First-principles data

According to PET-OMat-S (machine-learned potential), BaAu2SiSe2Te2 [#5] (remark: without LO-TO splitting) has a highest zone-center phonon frequency of 380 cm-1. According to PBEsol, KGaH4 [F-43m] (remark: without LO-TO splitting) has a highest zone-center phonon frequency of 1801 cm-1. According to r2SCAN+D3(BJ)-ATM, Rb2TlSbO4 [#44] (remark: without LO-TO splitting) has a highest zone-center phonon frequency of 750 cm-1. In experiments on BaF2 (fluorite, Fm-3m), the highest zone-centre phonon is 240.9 cm⁻¹ (single crystal, 300 K, Raman spectroscopy). According to PBEsol, BaF2 [#189] (remark: without LO-TO splitting) has a highest zone-center phonon frequency of 346 cm-1. At the HSE06 level, LiAuH2 [#166] ([11-20] axis strained uniaxially by -1%) (remark: without LO-TO splitting) shows a highest zone-center phonon frequency of 2038 cm-1. At the r2SCAN+rVV10 level, Bi2As2STe5 [#160] (remark: without LO-TO splitting) shows a highest zone-center phonon frequency of 224 cm-1. According to LDA, MgZrGa2 [P4/mmm] (remark: without LO-TO splitting) has a highest zone-center phonon frequency of 309 cm-1. According to GFN1-xTB (tight binding), Ga4InAs5 [I-4m2] (remark: without LO-TO splitting) has a highest zone-center phonon frequency of 254 cm-1. Experiment gives MoS2 (P63/mmc) at ambient pressure a highest zone-centre phonon of 470 cm⁻¹ (300 K, infrared reflectivity). According to rev-vdW-DF2, rhombohedral MoS2 (under 2 GPa) (remark: without LO-TO splitting) has a highest zone-center phonon frequency of 460 cm-1. According to HISS, Ni6In2N [#225] (remark: without LO-TO splitting) has a highest zone-center phonon frequency of 574 cm-1. At the PBEsol level, Hf3ZrSn2 [#115] (-0.5% isotropic strain within the (001) plane) (remark: without LO-TO splitting) shows a highest zone-center phonon frequency of 232 cm-1. According to r²SCAN, CdHgSe2 [Pmn21] (remark: without LO-TO splitting) has a highest zone-center phonon frequency of 184 cm-1.